| Formula | Space group | System | Theory | Remark | Result | expt. |
|---|---|---|---|---|---|---|
| Pr3Ga3Ge2O10S3 | P-62c | - | HSE06+D3 | - | lattice constant a 10.009 Å; lattice constant c 7.345 Å | - |
| SmAlO3 | Pnma | - | r2SCAN+D3 | - | elastic constant C33 417 GPa; elastic constant C44 154 GPa; elastic constant C66 150 GPa | - |
| cubic double perovskite strontium aluminum niobate | - | - | BLYP | - | computed band gap 2.99 eV | - |
| SmBiW2O9 | Pnma | - | SCAN | - | formation energy -2.46 eV/atom | - |
| LaPdBi | F-43m | - | HSEsol | - | lattice constant a 6.836 Å | a = 6.82 Å |
| cubic SrF2 | Fm-3m | - | GGA-PBE | - | volume 16.8 Å³/atom | volume = 15.54 Å³/atom (diffraction) |
| half-Heusler hafnium nickel tin | F-43m | geometry optimized with r2SCAN | RPA | from white Sn | formation energy -0.69 eV/atom | - |
| iron pyroborate | P-1 | - | MS2 | - | spin moment of Fe 3.32 μB | - |
| alpha-molybdenum disilicide | - | - | rVV10 | - | isotropic shear modulus 176 GPa; isotropic Young's modulus 407 GPa; isotropic Poisson's ratio 0.154; elastic constant C11 379 GPa; elastic constant C12 103 GPa; elastic constant C13 81.2 GPa | shear modulus = 164.8 GPa (tetragonal, about 95% dense, 5.991 g/cc), Young's modulus = 420 GPa, Poisson's ratio = 0.165 (tetragonal, 298 K, about 95% dense, 5.966 g/cc), C11 = 417 GPa, C12 = 104.2 GPa, C13 = 83.8 GPa |
| CdFe2O4 spinel ferrite | - | - | r2SCAN+D4 | - | formation energy -1.57 eV/atom | formation enthalpy = -1069.8 kJ/mol |
| Mn2Mo3O8 | P6_3mc | - | PBE+D3 | D3 may have made this false | spin moment of Mn 3.87 μB; spin moment of Mo 0.01 μB | ordered moment = 4.3 μB (for Mn, 4.2 K, neutron powder diffraction) |
| Ga2SnGeS6 | Fdd2 | - | HSE | - | computed least direct gap 2.08 eV | - |